Computed values

We ran PET-OMat-S (machine-learned potential) on PdIn5 [P4/mmm] and found that its V/N is 27 Å^3/atom. We ran r²SCAN on B5AlN4P2 [R3] (+1% biaxial strain in the (0001) plane) and found that its V/N is 9 Å^3/atom. We ran r²SCAN on IrCoNi2Al4 [Pmm2, no. 25] and found that its V/N is 12 Å^3/atom. When kesterite Cu2ZnSnSe4 [I-4] (-1% uniaxial strain along [100]) is calculated with PBEsol, the V/N is 23 Å^3/atom. Measurements on unstrained Cu2ZnSnSe4 (I-42m) find a volume of 22.93 Å³/atom (diffraction). We ran PBEsol on Nb3GeO6 [P6322, no. 182] and found that its V/N is 13 Å^3/atom. When Ca2ZrO4 [I4/mmm] is calculated with PBEsol, the V/N is 14 Å^3/atom. When ZrS2I2 [P-1, no. 2] (+1% biaxial strain in the (001) plane) is calculated with SevenNet-0+D3(BJ) (machine-learned potential), the V/N is 29 Å^3/atom. When Hf3Zr2In3 [Immm, no. 71] is calculated with PBEsol, the V/N is 21 Å^3/atom. We ran PBEsol on NaZn4As3 [R-3m, no. 166] and found that its V/N is 20 Å^3/atom. In the lab, it shows a volume of 20.61 Å³/atom (200 K, diffraction). When Mg3Be2Se2Te3 [Imm2, no. 44] is calculated with MACE-MPA-0 (machine-learned potential), the V/N is 27 Å^3/atom. When Y6MoO12 [R-3, no. 148] is calculated with MACE-MPA-0+D3(BJ) (machine-learned potential), the V/N is 14 Å^3/atom. We ran PET-OMAD-S (machine-learned potential) on GeSi2O6 [C222, no. 21] (-1.6% biaxial strain in the (001) plane) and found that its V/N is 14 Å^3/atom.